Computed values

1. CrCsF₆KRb (F-43m, No. 216): DFT (PBEsol) total magnetic moment per atom 0.30 μB/atom
2. MoNiSi (110) (F-43m, No. 216), film 5.9 angstroms in thickness: DFT (r2SCAN) total magnetic moment per atom 0.00 μB/atom
3. CrGeTe₂ (001) (Pnnm, No. 58), film 4.1 angstroms in thickness: DFT (PBE) total magnetic moment per atom 1.00 μB/atom
4. TiAl3-type Pt₃V (100), film 7.7 angstroms in thickness: DFT (PBEsol) total magnetic moment per atom 0.19 μB/atom
5. CoFe (010) (Cmmm, No. 65), film 8.0 angstroms in thickness: DFT (PBEsol) total magnetic moment per atom 2.24 μB/atom
6. Gd₂LuO₆Sc (P2₁/c, No. 14): RPBE+U total magnetic moment per atom 1.40 μB/atom
7. CoFe₃ (010) (Cmmm, No. 65), film 8.1 angstroms in thickness: WC total magnetic moment per atom 2.41 μB/atom
8. manganese ditelluride (MnTe₂) (Pa-3, No. 205), (001) surface, film 9.6 angstroms in thickness: DFT (PBE) total magnetic moment per atom 1.14 μB/atom
9. CrCuF₄ (100) (Cmmm, No. 65), film 13.5 angstroms in thickness: DFT (PBEsol) total magnetic moment per atom 0.55 μB/atom
10. Al₄AuCoMn₂ (Pmmm, No. 47): DFT (PBE) total magnetic moment per atom 0.56 μB/atom
11. Cu₃Ir₃NiPt₂ (P31m, No. 157): DFT (PBE) total magnetic moment per atom 0.19 μB/atom
12. Co₂Ir (P-3m1, No. 164): DFT (PBE) total magnetic moment per atom 1.20 μB/atom
13. B2 FeRh (Pm-3m): DFT (PBEsol) total magnetic moment per atom 2.11 μB/atom [experiment: saturation moment per atom = 1.85 μB (CsCl-type, polycrystal, 52.0 at.% Rh; high-temperature ferromagnetic phase, extrapolated to 0 K, magnetization)]
14. CoFe₂Pd (110) (P4/mmm, No. 123), film 3.9 angstroms in thickness: DFT (PBE) total magnetic moment per atom 2.02 μB/atom
15. HfO₈TiV₂ (Pmmm, No. 47): hybrid DFT (HSE06) total magnetic moment per atom 0.17 μB/atom
16. LaMnSi₂ (001) (Cmcm, No. 63), film 8.1 angstroms in thickness: DFT (PBE) total magnetic moment per atom 0.58 μB/atom
17. P₂Te₆TiV (C2, No. 5), 2D form, 1 monolayer: DFT (LDA) total magnetic moment per atom 0.29 μB/atom
18. CoFePd (100) (I4mm, No. 107), film 4.2 angstroms in thickness: AM05 total magnetic moment per atom 1.75 μB/atom
19. Pd4Co2Si3 (Amm2), (010) surface, 10.3 Å film: DFT (PBE) total magnetic moment per atom 0.15 μB/atom
20. L10 NiPt (P4/mmm), (110) surface, 9.5 Å film: DFT (PBEsol) total magnetic moment per atom 0.57 μB/atom
21. S₂Se₂SnV, 2D form: DFT (PBE) total magnetic moment per atom 0.13 μB/atom
22. tetragonal perovskite monostrontium ruthenate (I4/mcm, No. 140): DFT (PBEsol) total magnetic moment per atom 0.32 μB/atom [experiment: SrRuO3 (orthorhombic distorted perovskite (GdFeO3 type), Pnma): saturation moment per atom = 0.28 μB (high-field magnetization)]
23. CrFe₂ (001) (Fmmm, No. 69), film 17.8 angstroms in thickness: DFT (PBEsol) (remark: not the ground state) total magnetic moment per atom 1.25 μB/atom
24. cobalt metal (Co), film, in (110) orientation,, thickness ~8 Å, Ir replacing the outermost Co atoms: PBE+rVV10L total magnetic moment per atom 1.26 μB/atom